Simulation summary

| Compound | Space group | Functional | Average volume per atom [A^3/atom] | lab value |
|---|---|---|---|---|
| Na4Mg3H10 | I4/mmm | DFT (r2SCAN) | 11.7 | - |
| olivine-type CaYGaO4 | Pnma | DFT (r2SCAN) | 14.1 | - |
| Sr3FeTiO7 | I4mm | r2SCAN+U | 12.7 | - |
| h-LiMnBO₃ | - | r2SCAN+U | 10.1 | volume = 10.11 Å³/atom (diffraction) |
| Ba2Ru3O10 | C2/m | DFT (r2SCAN) | 13.0 | - |
| SbSiTe₃ | R3̄, #148 | r2SCAN+rVV10 | 32.4 | - |
| 6H-perovskite Ba₃ZnIr₂O₉ | - | DFT (r2SCAN) | 13.6 | - |
| Ca₂AgSbO₆ | P2₁/m, #11 | DFT (r2SCAN) | 12.8 | - |
| Co₃(BO₃)(PO₄) | Cm, #8 | r2SCAN+U | 11.1 | volume = 11.00 Å³/atom (diffraction) |
| Ba2Nd2Cu2Ti2O11 | P4/mmm | DFT (r2SCAN) | 12.7 | volume = 12.70 Å³/atom (diffraction) |
| Th₃Sb₂N₂ | C2/m, #12 | DFT (r2SCAN) | 24.9 | - |
| ScInSe₂ | R3̄m, #166 | r2SCAN+rVV10 | 25.0 | - |
| Ca₂MgSbAs | Cmc2₁, #36 | r2SCAN+rVV10 | 27.6 | - |
| Cu2CoSiO5 | C2/m | r2SCAN+U | 11.4 | - |
| RbSr(CO₃)F | P6̄m2, #187 | DFT (r2SCAN) | 16.6 | volume = 16.65 Å³/atom (293 K, diffraction) |
| GdNi₂B₂C | I4/mmm, #139 | DFT (r2SCAN) | 10.9 | - |
| CeCrS₃ | Pnma, #62 | DFT (r2SCAN) | 19.4 | - |
| elpasolite K₂LiAlF₆ | - | DFT (r2SCAN) | 11.9 | volume = 12.06 Å³/atom (diffraction) |
| Ba₃Hf₂ZrO₉ | P3̄m1, #164 | DFT (r2SCAN) | 14.7 | - |
| In₂Te₅ | C2/m, #12 | r2SCAN+rVV10 | 34.7 | In2Te5 (C2/c): volume = 35.19 Å³/atom (diffraction) |
| CsCu2ICl2 | P21/m | r2SCAN+rVV10 | 27.5 | - |
| Cu2CdSnTe3S | Cm | r2SCAN+rVV10 | 27.3 | - |
| Sr2CuO2I2 | I4/mmm | r2SCAN+rVV10 | 22.9 | - |
| Mg₄Rh₇P₆ | Im3̄m, #229 | DFT (r2SCAN) | 14.2 | volume = 14.18 Å³/atom (diffraction) |
| Sr4MnTiO8 | Cmmm | r2SCAN+U | 13.2 | - |
| BaHfV₂O₈ | P3̄m1, #164 | DFT (r2SCAN) | 16.6 | - |
| MgAl₂S₄ | R3̄m, #166 | r2SCAN+rVV10 | 20.5 | MgAl2S4 (Pnma): volume = 19.10 Å³/atom (diffraction) |
| Na₂NbF₆ | P4₂/mnm, #136 | DFT (r2SCAN) | 14.3 | volume = 14.51 Å³/atom (diffraction) |
| Sr₄Mn₃O₈Cl₂ | I4/mmm, #139 | r2SCAN+U | 14.2 | volume = 14.16 Å³/atom (diffraction) |
| Ga4TeSe3 | P63mc | r2SCAN+rVV10 | 25.9 | - |
| YMoN₃ | P2₁/m, #11 | DFT (r2SCAN) | 15.3 | - |
| Ba₂GdMoO₆ | C2/m, #12 | r2SCAN+U | 15.2 | - |